Within r²SCAN, Pd7Cu4Ga (space group P-3m1, no. 164) (remark: doubtful: the average over energy may be far from the value at the Fermi level itself, and can even change the other way) is found to have a D(E) averaged from about 0.4 eV below to about 0.4 eV above E_F of 0.566 states/eV per atom. A neutral P-on-Mg antisite (P_Mg) in MgAgP (space group F-43m, no. 216) (24-atom host supercell) was studied in SOGGA11 (remark: doubtful), where its cell spin magnetic moment equals 0.406 Bohr magnetons and its maximum site-projected spin moment equals 0.100 Bohr magnetons. GdBiO3 (space group Cm, no. 8) was studied in r²SCAN (remark: doubtful: it includes the strain energy of another functional's geometry), where its E_f equals -2.50 eV/atom. Hf6PdSb (space group Pm-3) was studied in LDA, where its E_f equals -0.34 eV/atom. Within PBEsol, a Ti-on-Zr substitution (Ti_Zr) in HfZrAg (space group I4mm, no. 107) (1 of 9 replaced) is found to have a D(E) averaged from about 0.4 eV below to about 0.4 eV above E_F of 0.630 states/eV per atom. Within HSE06, La2WN4 (space group Fddd, no. 70) is found to have a cell parameter a of 6.751 Å, a unit cell dimension b of 10.67 Å, a c-axis length of 13.17 Å, a D_calc of 7.251 g/cm3, a mean NN distance of 2.038 Å and a min. internuclear distance of 1.861 Å. HgSbAs (space group R3m) was studied in HSE06, where its theoretical electronic band gap equals 0.00 eV. Within PBEsol, La2Ir3Ni (space group R-3m, no. 166) is found to have an E_f of -0.64 eV/atom. Within HSEsol, Cs3Ag2Cl3IBr (space group I-4m2) (remark: doubtful: it includes the strain energy of another functional's geometry) is found to have a mixing enthalpy with respect to I4/mmm Cs3Ag2Cl3Br2 and I4/mmm Cs3Ag2Cl3I2 of -1.855 meV/atom. SrMnNiGe2 (space group I-4m2, no. 119) was studied in HSE12s, where its D(E) averaged from about 0.2 eV below to about 0.2 eV above E_F equals 0.345 states/eV per atom, its DOS spin polarization near E_F equals 20.13 % and its maximum site-projected spin moment equals 4.099 Bohr magnetons. Within HSE06, Sr2Cu2SSeF2 (space group P4mm, no. 99) is found to have a theoretical electronic band gap of 2.60 eV. Within r²SCAN, a neutral Mg vacancy (site 2 of 2) in Mg2CdZnO4 (space group P4/mmm) (32-atom cell, from the pure elements) is found to have a formation energy E_f of 7.46 eV. RuNi4Al5 (110) (space group C2/m, no. 12) (7.7 Å thick film) was studied in PBEsol, where its surface energy γ equals 2.08 J m-2. Pd8SbP2 (100) (space group C2/m, no. 12) (10.6 Å thick film) was studied in HSEsol, where its theoretical electronic band gap equals 0.00 eV. Mn2CoS2O4 (space group Cm, no. 8) was studied in rVV10, where its E_f equals -1.20 eV/atom. monoclinic YbHO2 was studied in r²SCAN, where its cell parameter a equals 4.228 Å, its unit cell dimension b equals 3.531 Å, its c-axis length equals 5.808 Å, its D_calc equals 8.364 g/cm3, its mean NN distance equals 1.587 Å and its cell angle beta (conventional cell) equals 109.3 deg. In experiments on it, a = 5.87, b = 3.58, c = 4.27 Å (on the paper's own axes). The (100) surface of Co2PtSi2 (space group P4/mbm) (13.2 Å film) was studied in r²SCAN (remark: doubtful: a missing or small moment may come from starting with too little spin, or none), where its work function φ equals 4.86 eV. Within PBEsol, Y3Ag2Si4 (space group C2/m, no. 12) (remark: without LO-TO splitting) is found to have an ω_max(Γ) of 421 cm⁻¹. The (110) surface of Y2ScZn (space group P4mm) (4.8 Å film) was studied in HISS, where its work function φ equals 3.05 eV. Lu4NiGa12 (space group Im-3m, no. 229) was studied in r²SCAN-L (remark: doubtful), where its D(E) averaged from about 0.4 eV below to about 0.4 eV above E_F equals 0.229 states/eV per atom. Within r²SCAN, In substituting for Pt in Pt2B (space group P63/mmc) (1 in 16) is found to have a cell parameter a of 2.979 Å, a c-axis length of 10.24 Å, an average nearest-neighbor distance at the 3-coordinate dopant site of 2.606 Å and a change in cell volume per atom of 2.594 %. Within HISS, a Cd-on-Bi substitution (Cd_Bi) in Zn2BiVO6 (space group P-1, no. 2) (1 of 4 replaced) is found to have a theoretical energy gap between occupied and unoccupied states of 3.029 eV, a cell spin magnetic moment of 1 Bohr magnetons and a maximum site-projected spin moment of 0.853 Bohr magnetons. Within PBEsol, Mg7InSn2 (100) (space group I4/mmm, no. 139) (4.8 Å thick film) is found to have a D(E) averaged from about 0.2 eV below to about 0.2 eV above E_F of 0.463 states/eV per atom. Within r²SCAN+D3(BJ), Sb substituting for S in SO3 (space group P21/c) (12.5% Sb) is found to have a cell spin magnetic moment of 1 Bohr magnetons and a maximum site-projected spin moment of 0.802 Bohr magnetons. A neutral Al-on-As antisite (Al_As) (site 1 of 8) in InAl3B4As8 (space group Cm, no. 8) (48-atom supercell, elemental reference states) was studied in LDA (remark: doubtful: it includes the strain energy of another functional's geometry), where its formation energy E_f equals 2.39 eV. Within r²SCAN, BaSr8MgLa2 (space group Imm2) is found to have a D(E) averaged from about 0.4 eV below to about 0.4 eV above E_F of 1.526 states/eV per atom and a mixing enthalpy with respect to Amm2 BaSr4La and Amm2 Sr4MgLa of 8.100 meV/atom. Within MACE-MPA-0 (machine-learned potential), BaPbCu2Te4 (space group Imma, no. 74) is found to have a frequency of the highest optical mode at Γ in the computed cell of 158.0 cm⁻¹. Within optB86b-vdW, Y2Pt6Si (space group R-3m) is found to have a D(E) averaged from about 0.4 eV below to about 0.4 eV above E_F of 0.350 states/eV per atom. Within PBEsol+DMFT, a Ge-on-Si substitution (Ge_Si) in GdMnSi (space group P4/nmm, no. 129) (1 of 8 replaced) is found to have a largest screened d-shell local moment in the paramagnetic phase of 2.056 Bohr magnetons and a largest instantaneous d-electron local moment of 2.689 Bohr magnetons. Ba2VS4 (100) (space group I4/mmm, no. 139) (11.5 Å thick film) was studied in r²SCAN, where its magnetic moment equals 0.14 μB per atom. Zr2VCN2 (010) (space group Imm2, no. 44) (6.7 Å thick film) was studied in r²SCAN, where its magnetic moment equals 0.10 μB per atom. CoCu5Sn6 (11-20) (space group R-3, no. 148) (3.5 Å thick film) was studied in r²SCAN, where its mean NN distance equals 2.506 Å, its extent of the slab's atomic coordinates along the surface normal equals 2.010 Å and its min. internuclear distance equals 2.446 Å.